DFT results

According to GGA-PBEsol, Cu<sub>2</sub>ZnSnSe<sub>3</sub>Te in Cm ((001) plane strained biaxially by -2.4%) (remark: without LO-TO splitting) has a highest Γ-point phonon frequency of 226 cm-1.
According to RPA@PBEsol, TaRuNiAl in F-43m (remark: doubtful: it includes the strain energy of another functional's geometry) has a ΔE<sub>f</sub> of -0.47 eV atom⁻¹.
According to GGA-PBEsol, ZrCuNi<sub>3</sub>Ga in R3m has a bulk modulus K of 180 GPa.
At the HSE06 hybrid DFT level, Zn<sub>4</sub>HgO<sub>5</sub> in I4/m (remark: doubtful) shows a computed minimum direct energy gap of 2.466 eV.
According to r2SCAN meta-GGA, SrCu<sub>2</sub>Ga<sub>3</sub> in P6/mmm has a ρλ figure of merit for c-axis transport of 13.55 10⁻¹⁶ Ω m².
According to GGA-PBEsol, AlBP<sub>2</sub> in P3m1 (+0.5% axial strain in the [1-100] direction) has a computed minimum direct energy gap of 1.171 eV.
According to SevenNet-0 (machine-learned potential), Nb<sub>2</sub>AuC in R-3m has a ΔE<sub>f</sub> of -0.49 eV atom⁻¹.
At the HSEsol+SOC level, TaVB4 in P6/mmm shows a computed band gap of 0.00 eV.
At the LAK level, zinc-blende beryllium selenide (+2.4% biaxial strain in (111), no Poisson relaxation) shows a strain energy of 12.12 meV atom⁻¹ and an average in-plane normal stress (+ tensile, − compressive) of 4.382 GPa.
At the PET-MAD-S 1.6 (machine-learned potential) level, Na<sub>3</sub>ClF<sub>2</sub> in P-3m1 shows a ΔE<sub>f</sub> of -2.62 eV atom⁻¹.
According to PBEsol+D3, Zn<sub>3</sub>CdS<sub>4</sub> in Amm2 has a computed minimum direct energy gap of 1.994 eV. Measurements on Cd0.25Zn0.75S (alloy, P63mc) find a band gap of 3.2 eV (film, optical absorption).
According to GGA-PBEsol, SrMg<sub>2</sub>H<sub>6</sub> in P4/mmm (under 4 GPa) (remark: without LO-TO splitting) has a highest Γ-point phonon frequency of 1927 cm-1.